trigonal Ag3CeSb2 in P-3m1 by r2SCAN meta-GGA => formation energy -0.4 eV/atom
tetragonal In2GaPBi2 in I-4m2 by SCAN => density of states within about 0.2 eV of the Fermi level 0.077 states/eV per atom
γ-gallium selenide in R3m, +0.5% axial strain in the [11-20] direction by HLE17 => electron effective mass 0.18 m_e [experimental value: unstrained GaSe (phase not stated): electron mass = 1.6 m_e (along c, indirect-gap conduction band minimum)]
YScCO in P63mc by r2SCAN meta-GGA => formation energy -2.1 eV/atom
tetragonal Mn8Ge in I4/mmm, (001) biaxial strain, ε = +1.6% by DFT-LDA => density of states within about 0.2 eV of the Fermi level 1.235 states/eV per atom
orthorhombic Re4V3Si in Pmmm by MVS => density of states within about 0.2 eV of the Fermi level 0.490 states/eV per atom
monoclinic Mg2SbN3 in C2/c by DFT (PBEsol) (remark: without LO-TO splitting) => highest zone-center phonon 711 cm-1
cubic NiTi4InSe8 in F-43m, at the lattice parameters of InCr4NiSe8 by PET-OMat-S (machine-learned potential) => longitudinal speed of sound in a polycrystal 4.599 km/s, transverse speed of sound in a polycrystal 2.141 km/s, elastic Debye temperature 258.4 K
cubic Y3GeC in Pm-3m by DFT (PBEsol) => formation energy -0.6 eV/atom
tetragonal yttrium oxytelluride in I4/mmm, (110) biaxial strain, ε = +2% by HSE06 hybrid DFT => computed smallest direct gap 2.895 eV, hole mass (harmonic mean over directions) 0.417 m_e
monoclinic PdPtZr2 in P21/m by DFT (PBEsol) (remark: doubtful) => density of states within about 0.2 eV of the Fermi level 0.527 states/eV per atom
cubic Mn4C in Pm-3m by SevenNet-l3i5 (machine-learned potential) => shear modulus (Hill average) 69.76 GPa, Young's modulus (Hill average) 165.5 GPa, elastic constant C11 313.0 GPa, elastic constant C12 -24.68 GPa, elastic constant C44 34.86 GPa, Poisson's ratio (Hill average) 0.186
tetragonal InIr4Ca2Ge3 in P-4m2 by DFT-LDA => density of states within about 0.2 eV of the Fermi level 0.439 states/eV per atom
Fe2P-type Pt2Ge in P-62m by MACE-MPA-0 (machine-learned potential) => bulk modulus 193 GPa
cubic InPdCoHf in P-43m by MACE-MPA-0 (machine-learned potential) => formation energy -0.5 eV/atom
tetragonal Hf2Ge in I4/mcm, (110) biaxial strain, ε = -0.8% by HISS+SOC => computed band gap 0.0 eV [experimental value: unstrained Hf2Ge (I4/mcm): band gap = 0 eV (metallic, no gap)]
trigonal Pt2ZrSe3Te3 in P3m1 by rVV10 => formation energy -0.5 eV/atom
tetragonal Co4VTi3 in P4/mmm by EV93 => density of states within about 0.2 eV of the Fermi level 0.777 states/eV per atom, spin polarisation near the Fermi level 67.11 %, largest spin moment on one atom 1.209 μB
Pb2GeO4 in I4/mmm, on the lattice of Ca2GeO4 by HSE06 hybrid DFT => computed band gap 2.7 eV
trigonal BiZnP in P3m1 by DFT-LDA => formation energy 0.1 eV/atom
Mo2GaC in R-3m by PET-MAD-S 1.6 (machine-learned potential) (remark: without LO-TO splitting) => highest zone-center phonon 607 cm-1
monoclinic Nb3TaC4 in P21/m, at 3 gigapascals by r²SCAN+rVV10 => density of states within about 0.4 eV of the Fermi level 0.340 states/eV per atom
InTlF6 in R-3 by TASK (remark: doubtful) => hole mass (harmonic mean over directions) 2.075 m_e
orthorhombic Ag2MgGeSe4 in Ama2 by r2SCAN meta-GGA => volume 26 Å³/atom
trigonal Hg3Be3SeTe5 in P3m1 by MS-B86bl => formation energy -0.3 eV/atom
monoclinic C8H6S2 in P21/c by r²SCAN+rVV10 => volume 11 Å³/atom [experimental value: volume = 11.96 Å³/atom (173 K, diffraction)]
cubic perovskite barium titanate, sheared by +3% between the [001] and [110] axes by LDA+SOC => computed smallest direct gap 1.659 eV [experimental value: unstrained BaTiO3 (Pm-3m): band gap = 3.41 eV (thermal gap from high-temperature equilibrium conductivity (above 600 C), conductivity minimum vs PO2)]
β-acetonitrile (C2H3N), +4.5% axial strain in the [010] direction by M06 => computed smallest direct gap 9.179 eV
cubic Au3ZrS4 in P-43m by DFT-LDA => formation energy -0.5 eV/atom
Nb3GeN in Cmcm by PET-OMat-S (machine-learned potential) (remark: without LO-TO splitting) => highest zone-center phonon 596 cm-1
tetragonal calcium carbide in I4/mmm, (110) biaxial strain, ε = -2.4% by GLLB-SC (remark: doubtful) => electron effective mass 0.45 m_e
trigonal BiSb5Te9 in P3m1 by PET-OMAD-S+D3(BJ) (machine-learned potential) => volume 30 Å³/atom